trigonal WNbSe2Te2 (P3m1, #156) by PBE+D3(BJ) → length of lattice vector a 3.451 Å, unit-cell parameter c 13.20 Å
hexagonal InGaO3 by GGA-PBEsol → length of lattice vector a 3.327 Å, unit-cell parameter c 12.04 Å, volumetric mass density 6.688 g/cc, nearest-neighbor distance averaged over all atoms 1.990 Å, smallest interatomic separation 1.921 Å [measured: a = 3.31, c = 12.039 Å (database record of J. Inorg. Nucl. Chem. 30)]
monoclinic KSbS2 (C2/c, #15) by GGA-PBE → length of lattice vector a 8.870 Å, lattice constant b 9.474 Å, unit-cell parameter c 6.977 Å, volumetric mass density 2.995 g/cc, nearest-neighbor distance averaged over all atoms 2.662 Å, angle between the a and c axes of the conventional cell 121.7 deg [measured: a = 8.75, b = 8.98, c = 6.84 Å (on the paper's own axes), density 3.26 g/cm³ (monoclinic, X-ray density)]
B2 RuTi (Pm-3m, #221) by GGA-PBE → length of lattice vector a 3.081 Å, volumetric mass density 8.459 g/cc, nearest-neighbor distance averaged over all atoms 2.668 Å, smallest interatomic separation 2.668 Å [measured: a = 3.06 Å (CsCl type)]
BiSbSeTe2 (Pm) by PBE+D3(BJ) → length of lattice vector a 7.336 Å, lattice constant b 4.251 Å, unit-cell parameter c 10.17 Å, angle between the a and c axes of the conventional cell 103.1 deg
trigonal Cd5ZnSSe5 (P3m1, #156) by GGA-PBE → length of lattice vector a 4.292 Å, unit-cell parameter c 21.20 Å
monoclinic Ge2N2O (Cm, #8), substitutional Cl impurity at the O site (Cl_{O}), 1 out of 6 by GGA-PBEsol → length of lattice vector a 5.854 Å, lattice constant b 9.647 Å, unit-cell parameter c 5.189 Å, average bond length at the dopant site (2 nearest neighbors) 2.351 Å, change in cell volume per atom 4.902 %
trigonal PbBrI (P3m1, #156) by rev-vdW-DF2 → length of lattice vector a 4.501 Å, unit-cell parameter c 6.661 Å, volumetric mass density 5.884 g/cc, nearest-neighbor distance averaged over all atoms 3.127 Å, mean layer spacing 6.661 Å
trigonal GeSi3 (P3m1, #156), substitutional As impurity at the Ge site (As_{Ge}) (next to 1 Ge and 3 Si), 1 out of 9 by GGA-PBE → length of lattice vector a 3.900 Å, unit-cell parameter c 19.41 Å, average bond length at the dopant site (4 nearest neighbors) 2.474 Å, change in cell volume per atom 0.164 %
trigonal ZrTaC2 (P-3m1, #164) by GGA-PBEsol → length of lattice vector a 3.217 Å, unit-cell parameter c 15.76 Å
orthorhombic SrHgPBr (Pmm2, #25), substitutional Si impurity at the P site (Si_{P}), 1 out of 8 by GGA-PBE → length of lattice vector a 4.609 Å, lattice constant b 6.085 Å, unit-cell parameter c 4.479 Å, average bond length at the dopant site (2 nearest neighbors) 2.376 Å, change in cell volume per atom -1.669 %
As3P (R-3m), Bi substituting for P, 1 in 8 by GGA-PBEsol → length of lattice vector a 7.495 Å, unit-cell parameter c 10.12 Å, average bond length at the dopant site (3 nearest neighbors) 2.753 Å, change in cell volume per atom 2.888 %
monoclinic VMo3Te8 (Pm, #6) by r2SCAN+D3(BJ) → length of lattice vector a 6.358 Å, lattice constant b 3.505 Å, unit-cell parameter c 13.44 Å
InGaAlAs3 (Pmm2), Zn substituting for In, 1 in 4 by GGA-PBEsol → length of lattice vector a 4.058 Å, lattice constant b 12.17 Å, unit-cell parameter c 5.819 Å, average bond length at the dopant site (4 nearest neighbors) 2.437 Å, change in cell volume per atom -2.159 %
zinc-blende GaSb (F-43m), Sn substituting for Sb, 1 in 16 by GGA-PBEsol → length of lattice vector a 6.108 Å, average bond length at the dopant site (4 nearest neighbors) 2.604 Å, change in cell volume per atom -0.217 %
GeSb2STe3, sheet by GGA-PBEsol → length of lattice vector a 4.117 Å, lattice constant b 7.121 Å, nearest-neighbor distance averaged over all atoms 2.856 Å, out-of-plane distance between the outermost atoms 10.39 Å, mean interatomic distance between sulfur and its 6 nearest neighbouring atoms 2.852 Å
monoclinic GeSi3O8 (C2, #5) by DFT-LDA → length of lattice vector a 6.932 Å, lattice constant b 6.920 Å, unit-cell parameter c 6.811 Å
Hf4Se5Te3 (Cm) by PBE+D3(BJ) → length of lattice vector a 26.11 Å, lattice constant b 3.758 Å, unit-cell parameter c 6.528 Å, angle between the a and c axes of the conventional cell 104.4 deg
reidite (ZrSiO4) (I41/a, #88) by GGA-PBE → length of lattice vector a 4.773 Å, unit-cell parameter c 10.60 Å, volumetric mass density 5.040 g/cc, nearest-neighbor distance averaged over all atoms 1.754 Å, smallest interatomic separation 1.675 Å [measured: a = 4.738, c = 10.506 Å, density 5.19 g/cm³ (scheelite type)]
tetragonal Cu2ZnGeTe4 (I-42m, #121), substitutional Mn impurity at the Cu site (Mn_{Cu}), 1 out of 8 by r²SCAN → length of lattice vector a 6.073 Å, unit-cell parameter c 12.04 Å, average bond length at the dopant site (4 nearest neighbors) 2.692 Å, change in cell volume per atom 1.996 %
monoclinic In3Al5N8 (Pm, #6), substitutional Ti impurity at the In site (Ti_{In}) (site 1 of 3), 1 out of 6 by r²SCAN → length of lattice vector a 5.690 Å, lattice constant b 3.235 Å, unit-cell parameter c 10.50 Å, average bond length at the dopant site (4 nearest neighbors) 2.016 Å, change in cell volume per atom -1.123 %
trigonal GaAlAsSb (P3m1, #156) by GGA-PBE → length of lattice vector a 4.211 Å, unit-cell parameter c 6.951 Å
rhombohedral ScCdInO4 (R3m, #160) by DFT-LDA → length of lattice vector a 3.415 Å, unit-cell parameter c 27.45 Å, volumetric mass density 6.042 g/cc, nearest-neighbor distance averaged over all atoms 2.082 Å, smallest interatomic separation 1.972 Å
rhombohedral MnGa4 (R-3m, #166), substitutional Fe impurity at the Mn site (Fe_{Mn}), 1 out of 6 by GGA-PBE → length of lattice vector a 7.928 Å, unit-cell parameter c 4.853 Å, average bond length at the dopant site (8 nearest neighbors) 2.424 Å, change in cell volume per atom -0.288 %